Computed values

strontium molybdenum oxide SrMoO4 in No. 15, constrained to the HgMoO4 lattice | r2SCAN+D3(BJ)-ATM (remark: without LO-TO splitting) | highest optical phonon frequency at Γ: 894 1/cm [observed: unstrained SrMoO4 (I41/a): highest zone-centre phonon = 888 cm⁻¹ (spontaneous Raman)]
cadmium bromide CdBr3 in No. 5 | PET-OMAD-S (machine-learned potential) (remark: without LO-TO splitting) | highest optical phonon frequency at Γ: 200 1/cm
magnesium copper aluminum selenide Mg2CuAlSe4 in No. 121, biaxially strained by +3% in the (100) plane, cell otherwise fixed | PET-OMAD-S (machine-learned potential) (remark: without LO-TO splitting) | highest optical phonon frequency at Γ: 319 1/cm
Sr3Se2Te in P-3m1 | PET-OMAD-S (machine-learned potential) (remark: without LO-TO splitting) | highest optical phonon frequency at Γ: 175 1/cm
Mn-Al compound Mn2Al in No. 140 | DFT (PBEsol) (remark: not the ground state; doubtful; without LO-TO splitting) | highest optical phonon frequency at Γ: 611 1/cm
Cd4MgZnSe5Te in No. 8 | PET-OMat-S (machine-learned potential) (remark: without LO-TO splitting) | highest optical phonon frequency at Γ: 279 1/cm
Pt-Cd-Ga compound Pt2CdGa2 in No. 164 | DFT (PBEsol) (remark: without LO-TO splitting) | highest optical phonon frequency at Γ: 221 1/cm
In6P3As2Sb in No. 156 | DFT (PBEsol) (remark: without LO-TO splitting) | highest optical phonon frequency at Γ: 317 1/cm
MgSeO4 in I-4, -1.5% biaxial strain in the (001) plane | DFT (PBEsol) (remark: without LO-TO splitting) | highest optical phonon frequency at Γ: 884 1/cm
Be2Zn3S2Te3 in No. 160 | PET-OMat-S (machine-learned potential) (remark: without LO-TO splitting) | highest optical phonon frequency at Γ: 496 1/cm
AlBP2 in No. 31 | DFT (PBEsol) (remark: without LO-TO splitting) | highest optical phonon frequency at Γ: 684 1/cm
KYSSe in No. 160 | PBEsol+D3(BJ)+SOC (remark: without LO-TO splitting) | highest optical phonon frequency at Γ: 265 1/cm
Cd-Zr-Ir-Ni compound CdZrIrNi in No. 216 | DFT (PBEsol) (remark: without LO-TO splitting) | highest optical phonon frequency at Γ: 194 1/cm
Mg3Pt2Au in P4/mmm | HSE06 hybrid DFT (remark: without LO-TO splitting) | highest optical phonon frequency at Γ: 318 1/cm
Rb4HClBr2 in No. 10 | r2SCAN meta-GGA (remark: without LO-TO splitting) | highest optical phonon frequency at Γ: 462 1/cm
Y-Ni-Zn compound YNi3Zn2 in No. 191 | r2SCAN meta-GGA (remark: without LO-TO splitting) | highest optical phonon frequency at Γ: 305 1/cm
Sn4O in Pm-3m | r2SCAN meta-GGA (remark: without LO-TO splitting) | highest optical phonon frequency at Γ: 81 1/cm
Mg-La-Cu-Zn compound MgLaCu2Zn2 in No. 164, constrained to the MgLaAu2Zn2 lattice | SevenNet-0 (machine-learned potential) (remark: without LO-TO splitting) | highest optical phonon frequency at Γ: 179 1/cm
barium molybdenum oxide BaMoO4 in No. 141 | PET-OMat-S (machine-learned potential) (remark: without LO-TO splitting) | highest optical phonon frequency at Γ: 840 1/cm [observed: BaMoO4 (I41/a): highest zone-centre phonon = 892 cm⁻¹ (spontaneous Raman)]
HfRuNiAl in F-43m | DFT (PBEsol) (remark: without LO-TO splitting) | highest optical phonon frequency at Γ: 285 1/cm
Sc-Fe-Ga compound ScFeGa5 in No. 123 | r2SCAN meta-GGA (remark: without LO-TO splitting) | highest optical phonon frequency at Γ: 296 1/cm
Cr-Al compound Cr3Al in No. 223 | HSE06 hybrid DFT (remark: without LO-TO splitting) | highest optical phonon frequency at Γ: 438 1/cm
Rb2GeSeTe in No. 11 | SevenNet-0 (machine-learned potential) (remark: doubtful: it relaxed to a cell whose proportions differ from the given one's by over 8%; without LO-TO splitting) | highest optical phonon frequency at Γ: 253 1/cm
zirconium nickel silicide ZrNiSi2 in No. 129 | DFT (PBEsol) (remark: without LO-TO splitting) | highest optical phonon frequency at Γ: 388 1/cm
SrThF6 in Fm-3m | PET-MAD-S 1.6 (machine-learned potential) (remark: without LO-TO splitting) | highest optical phonon frequency at Γ: 615 1/cm
Rb2CsKAg4S4 in No. 12, -1% equibiaxial strain in (100) | r2SCAN meta-GGA (remark: without LO-TO splitting) | highest optical phonon frequency at Γ: 284 1/cm
La-Ir-Ga compound LaIrGa3 in No. 107 | DFT (PBEsol) (remark: without LO-TO splitting) | highest optical phonon frequency at Γ: 234 1/cm
C15b MgCu4Sn, +1% equibiaxial strain in (001) | DFT (PBEsol) (remark: without LO-TO splitting) | highest optical phonon frequency at Γ: 309 1/cm
MgCdGe2As4 in No. 82, uniaxial strain ∥ [100]: -1% | DFT (PBEsol) (remark: without LO-TO splitting) | highest optical phonon frequency at Γ: 293 1/cm
magnesium tungsten silicide MgW2Si2 in No. 127 | HSE06 hybrid DFT (remark: without LO-TO splitting) | highest optical phonon frequency at Γ: 550 1/cm
ordered GaP0.4As0.6 in No. 119 | PET-OMAD-S (machine-learned potential) (remark: without LO-TO splitting) | highest optical phonon frequency at Γ: 350 1/cm
Mg-Pd-Ga compound MgPdGa in No. 187 | DFT (PBEsol) (remark: without LO-TO splitting) | highest optical phonon frequency at Γ: 242 1/cm